DFT results

According to r²SCAN+U, cubic KTaSb2O6 (space group No. 205) has a shear modulus of 37 GPa and a Young's modulus of 95 GPa.

At the DFT-r2SCAN level, rhombohedral Ti2SiN (space group No. 166) shows a density of 4.58 g/cm³, an energy above competing phases of 181 meV/atom, a cohesive energy of 5.89 eV/atom and a states at Fermi level of 0.59 per eV per atom.

According to DFT-r2SCAN, orthorhombic Sc3BN (space group No. 63) has a bulk modulus of 125 GPa.

According to DFT-r2SCAN, xenotime yttrium orthophosphate (space group No. 141) (temperature: 300) has a lattice thermal conductivity along c at 300 K by the Boltzmann equation in r2SCAN of 22.46 W/(m K). Measurements on it find a thermal conductivity of 12.02 W/(m K) (polycrystal, 98% dense, 293 K, from thermal diffusivity and specific heat).

At the HSEsol level, rhombohedral MgAl2Se4 (space group No. 166) shows a calculated least direct gap of 2.05 eV, a density of 3.89 g/cm³ and an energy above competing phases of 31 meV/atom.

At the derived from HSE06, and from the Bethe-Salpeter equation (on r²SCAN's bands, from G0W0's gap), with any spin-orbit correction level, monoclinic Ge(TeO3)2 (space group No. 14) shows a photon energy of the first bright exciton, with its try's spin-orbit shift of 5.25 eV.

At the Boltzmann equation in r²SCAN level, ZnPtO2 (space group P42/mmc) (temperature: 300) shows a mean lattice thermal conductivity at 300 K by the Boltzmann equation in r2SCAN of 31.18 W/(m K), a lattice thermal conductivity in its worst direction at 300 K by the Boltzmann equation in r2SCAN of 14.50 W/(m K), a ratio of the best direction's lattice thermal conductivity to the worst's at 300 K by the Boltzmann equation in r2SCAN of 2.73, a mean width of the phonons, as a share of their frequency, at 300 K by the Boltzmann equation in r2SCAN of 0.53 % and a share of the lattice thermal conductivity that is tunnelling between modes at 300 K by the Boltzmann equation in r2SCAN of 0.69 %.

At the DFT-HSE06 level, triclinic Nb2OTe4Cl10 (space group No. 2) shows an assured density-of-states mass of the electrons in HSE06 of 1.62 mₑ and a least vertical distance from the electrons' band to the next, near its edge, in HSE06, up to 5 eV of 0.68 eV.